Compound	Symmetry	System	Theory	Remark	Result	observed
indium(III) arsenate	Cmcm	-	r2SCAN meta-GGA	without LO-TO splitting	ω$_{max}$(Γ) 905 cm⁻¹	-
Ru$_3$Ta	P6$_3$/mmc	-	HSE06 hybrid DFT	-	computed band gap E$_g$ 0.0 eV	-
CuGaI$_4$	I$\bar{4}$	at 1.5 GPa	r2SCAN+SOC	-	volume 34 Å³/atom	CuGaI4 (I-4) at ambient pressure: volume = 35.91 Å³/atom (diffraction)
CoFe$_7$	R$\bar{3}$m	-	rSCAN	-	total magnetic moment per atom 2.5 Bohr magnetons per atom	-
V4In2CO	P-3m1	-	PET-OMat-S (machine-learned potential)	doubtful: it relaxed to a cell whose proportions differ from the given one's by over 8%	volume 15 Å³/atom	-
Ba$_4$Cl$_5$Sb	Immm	-	BLYP	-	ΔE$_f$ -2.4 eV atom⁻¹	-
wurtzite zinc(II) selenide	P6$_3$mc	-	PET-OMAD-S (machine-learned potential)	-	C$_{44}$ 24.68 GPa; Poisson's ratio (Hill) 0.303; longitudinal wave speed c$_L$ in a polycrystal 4.383 km s⁻¹; shear sound speed (polycrystalline) 2.328 km s⁻¹; θ$_D$ from elastic constants 274.9 K	ZnSe (F-43m): longitudinal speed of sound = 4.58 km/s, transverse speed of sound = 2.46 km/s; ZnSe (sphalerite, F-43m): Poisson's ratio = 0.28 (CVD material), Debye temperature = 278 K (0 K)
Rb2VF4	I4/mmm	-	MACE-MPA-0+D3(BJ) (machine-learned potential)	-	Voigt–Reuss–Hill shear modulus 24.21 GPa; Hill Young's modulus E$_H$ 60.49 GPa; Poisson's ratio (Hill) 0.249; longitudinal wave speed c$_L$ in a polycrystal 4.277 km s⁻¹; shear sound speed (polycrystalline) 2.473 km s⁻¹; θ$_D$ from elastic constants 312.7 K	-
dicobalt silicide	P$\bar{6}$2m	-	LDA+SOC	-	N(E) within ~0.2 eV of E$_F$ 1.120 states/eV per atom; largest local magnetic moment (spin contribution) 0.864 μ_B; maximum absolute local orbital moment 0.060 μ_B	-
Ag$_3$NiPd	P2/m	at 4 GPa	EAM (force field)	-	lowest Γ-point phonon frequency excluding acoustic modes (imaginary reported as negative) 51.05 cm⁻¹	-
Heusler Co$_2$FeGe	-	+1.6% uniaxial deformation along [111]	MACE-MPA-0 (machine-learned potential)	-	volume 12 Å³/atom	-
LaSe$_3$Y	Pnma	-	DFT (PBEsol)	-	computed band gap E$_g$ 1.7 eV	-